Bi2RuFeO6 (C2/m), at 1.5 GPa | DFT (PBEsol) | volume 12.0 Å³ per atom
TaRu2Ag (Fm-3m) | DFT (PBEsol) | volume 15.2 Å³ per atom
ThSb2 (P4/nmm) | r2SCAN meta-GGA | volume 29.8 Å³ per atom [measured: volume = 28.97 Å³/atom (diffraction)]
rock-salt MoN | PET-OMAD-S (machine-learned potential) | volume 9.9 Å³ per atom [measured: MoN (P63mc): volume = 10.01 Å³/atom (diffraction)]